Simulation summary

When orthorhombic V2SrLi2O7 (No. 63) is calculated with PBE+U, the maximum atom-resolved spin moment is 0.000 μB. We ran PBEsol on trigonal CoHgOSe (No. 156) (remark: not the ground state; doubtful) and found that its maximum atom-resolved spin moment is 1.455 μB. We ran PBE+U on hexagonal Mn4BO7 (No. 173) and found that its maximum atom-resolved spin moment is 4.460 μB. Measurements on unstrained Cr2Se3 (R-3) find an ordered moment of 2.6 μB (for Cr, 6.5 K, quoted from the magnetic structure study of Adachi et al.). We ran LDA on rhombohedral chromium(III) selenide (No. 148) (uniaxial [0001] strain of +2.25%) and found that its maximum atom-resolved spin moment is 2.436 μB and its electronic DOS in a window of about ±0.2 eV centered on the Fermi energy is 0.188 states/eV per atom. When orthorhombic MnNa5O4 (No. 31) (magnetic ordering: ferromagnetic) is calculated with PBE, the maximum atom-resolved spin moment is 3.382 μB. When hexagonal Fe2Rb2CsF9 (No. 194) is calculated with r2SCAN, the maximum atom-resolved spin moment is 4.240 μB. We ran PBEsol on monoclinic Ta2SnMnO8 (No. 12) ((100) biaxial strain, ε = +0.8%) and found that its maximum atom-resolved spin moment is 4.324 μB, its strain energy Es is 0.559 meV per atom and its mean biaxial stress (tension positive) is 0.918 GPa. We ran r2SCAN on hexagonal Ni2KCs2F9 (No. 194) and found that its maximum atom-resolved spin moment is 2.170 μB.